LaScSi in I4/mmm by LAK → density of states within about 0.2 eV of the Fermi energy 1.103 states/eV per atom
Nb₂B in No. 166 by vdW-DF3-opt2 → density of states within about 0.2 eV of the Fermi energy 1.024 states/eV per atom
AlB₄N₄P in No. 160 by rVV10 → density of states within about 0.2 eV of the Fermi energy 0.019 states/eV per atom
CaNi₃ZnAl in No. 10, -0.5% uniaxial strain along [100] by DFT-HSE06 → density of states within about 0.2 eV of the Fermi energy 0.382 states/eV per atom
TlGeP in No. 156 by optPBE-vdW → density of states within about 0.2 eV of the Fermi energy 0.056 states/eV per atom
Co₄Pt₅ in No. 139 by DFT-PBEsol → density of states within about 0.2 eV of the Fermi energy 0.971 states/eV per atom, spin polarization near the Fermi level -44.18 %, polycrystalline shear modulus in the Voigt-Reuss-Hill approximation 105.3 GPa, Hill Young's modulus EH 277.1 GPa, elastic tensor component C11 401.8 GPa, elastic tensor component C12 127.0 GPa
TaPt₂S₃Se₃ in No. 156, -2.4% uniaxial strain along [1-100], other dimensions held by optB86b-vdW → density of states within about 0.2 eV of the Fermi energy 0.248 states/eV per atom
TiSn₂ in No. 139 by DFT-PBEsol → density of states within about 0.2 eV of the Fermi energy 1.054 states/eV per atom, average Fermi velocity 4.034 10⁵ m/s, isotropically averaged Drude plasma energy 5.239 eV, free-carrier plasma energy in the ab plane 5.413 eV, Drude plasma energy ħω_p along the c axis 4.872 eV, orientationally averaged ρλ figure of merit 9.386 10⁻¹⁶ Ω m²
RuNiGaAl in No. 47 by DFT-PBEsol → density of states within about 0.2 eV of the Fermi energy 0.310 states/eV per atom, average Fermi velocity 5.196 10⁵ m/s, polycrystalline shear modulus in the Voigt-Reuss-Hill approximation 99.24 GPa, Hill Young's modulus EH 255.8 GPa, isotropically averaged Drude plasma energy 4.792 eV, orientationally averaged ρλ figure of merit 15.28 10⁻¹⁶ Ω m²
Zr₂TiZn in No. 131 by r²SCAN+SOC → density of states within about 0.2 eV of the Fermi energy 0.954 states/eV per atom
Mg₃CuAg₂ in No. 123 by MS-PBEl → density of states within about 0.2 eV of the Fermi energy 0.305 states/eV per atom
SrZnInGa₂ in No. 44 by optB86b-vdW → density of states within about 0.2 eV of the Fermi energy 0.282 states/eV per atom
La₂YHf in No. 47 by DFT-r2SCAN → density of states within about 0.2 eV of the Fermi energy 1.160 states/eV per atom, average Fermi velocity 3.218 10⁵ m/s, isotropically averaged Drude plasma energy 3.694 eV, orientationally averaged ρλ figure of merit 14.78 10⁻¹⁶ Ω m²
Gd₅In in No. 123 by DFT-r2SCAN (remark: doubtful: it relaxed to a cell whose proportions differ from the given one's by over 8%) → density of states within about 0.2 eV of the Fermi energy 0.857 states/eV per atom, spin polarization near the Fermi level 33.17 %, polycrystalline shear modulus in the Voigt-Reuss-Hill approximation 25.25 GPa, Hill Young's modulus EH 63.21 GPa, elastic tensor component C11 71.16 GPa, elastic tensor component C12 24.99 GPa
Al₅N₂Sb₃ in No. 44 by DFT-HSE06 → density of states within about 0.2 eV of the Fermi energy 0.117 states/eV per atom
Ti3HfIn2 in P4/mmm by DFT-PBEsol → density of states within about 0.2 eV of the Fermi energy 0.954 states/eV per atom, polycrystalline shear modulus in the Voigt-Reuss-Hill approximation 59.07 GPa, Hill Young's modulus EH 150.1 GPa, elastic tensor component C11 203.8 GPa, elastic tensor component C12 38.65 GPa, elastic tensor component C13 87.01 GPa
VRuCo₂ in No. 123 by rSCAN → density of states within about 0.2 eV of the Fermi energy 0.904 states/eV per atom, average Fermi velocity 3.455 10⁵ m/s
Mo5Ge2Si3 in P4/mmm by HSE12s → density of states within about 0.2 eV of the Fermi energy 0.857 states/eV per atom
V2W2C3 in Imm2 by DFT-PBEsol → density of states within about 0.2 eV of the Fermi energy 0.551 states/eV per atom, polycrystalline shear modulus in the Voigt-Reuss-Hill approximation 192.1 GPa, Hill Young's modulus EH 478.9 GPa, VRH Poisson's ratio 0.247, longitudinal sound velocity vl (polycrystalline) 7.077 km/s, polycrystalline shear wave velocity 4.104 km/s
HfRh6Ga in P4/mmm by HSE03 → density of states within about 0.2 eV of the Fermi energy 0.515 states/eV per atom
cobalt disilicide (CoSi₂) in No. 140, at 1.5 GPa by optB88-vdW → density of states within about 0.2 eV of the Fermi energy 0.349 states/eV per atom
CaAuPdGe₂ in No. 119 by DFT-PBEsol → density of states within about 0.2 eV of the Fermi energy 0.442 states/eV per atom, polycrystalline shear modulus in the Voigt-Reuss-Hill approximation 25.83 GPa, Hill Young's modulus EH 70.92 GPa, elastic tensor component C11 140.6 GPa, elastic tensor component C12 48.74 GPa, elastic tensor component C13 79.81 GPa
W₃TiC₄ in No. 65 by optB86b-vdW → density of states within about 0.2 eV of the Fermi energy 0.442 states/eV per atom
AuGeAs₂ in No. 12, +1.5% biaxial strain in the (010) plane, other dimensions held by DFT-r2SCAN → density of states within about 0.2 eV of the Fermi energy 0.337 states/eV per atom, average Fermi velocity 8.980 10⁵ m/s, strain energy Es 4.957 meV per atom, mean in-plane normal stress in the tension-positive convention 2.534 GPa
TiIr5P in P4/mmm, on the lattice of TiPt5P by DFT (LDA) → density of states within about 0.2 eV of the Fermi energy 0.596 states/eV per atom
In₃AuSb₄ in No. 121, on the lattice of In3GaSb4 by DFT-r2SCAN → density of states within about 0.2 eV of the Fermi energy 0.578 states/eV per atom
Y2PdNiAl4 in Amm2 by LAK → density of states within about 0.2 eV of the Fermi energy 0.388 states/eV per atom
TaRu2 in I4/mmm by optB88-vdW → density of states within about 0.2 eV of the Fermi energy 0.884 states/eV per atom, average Fermi velocity 3.961 10⁵ m/s
Ni₂Cu₂Al in No. 139, +2% biaxial strain in the (001) plane by r²SCAN+rVV10 → density of states within about 0.2 eV of the Fermi energy 0.456 states/eV per atom, strain energy Es 2.962 meV per atom, mean in-plane normal stress in the tension-positive convention 2.057 GPa
1T-tantalum disulfide, +1.2% biaxial strain in the (0001) plane by LDA (VWN)+SOC → density of states within about 0.2 eV of the Fermi energy 0.585 states/eV per atom, average Fermi velocity 4.686 10⁵ m/s
TiV2WN4 in P3m1 by DFT-HSE06 → density of states within about 0.2 eV of the Fermi energy 0.176 states/eV per atom
D03 Fe₃Ge, +2.4% uniaxial strain along [111] by PBEsol+SOC → density of states within about 0.2 eV of the Fermi energy 0.891 states/eV per atom, highest spin magnetic moment among all atomic sites 2.537 μB, largest orbital moment magnitude on any atom 0.051 μB [expt.: unstrained Fe3Ge (Pm-3m): ordered moment = 2.2 μB (for Fe, by magnetisation measurements)]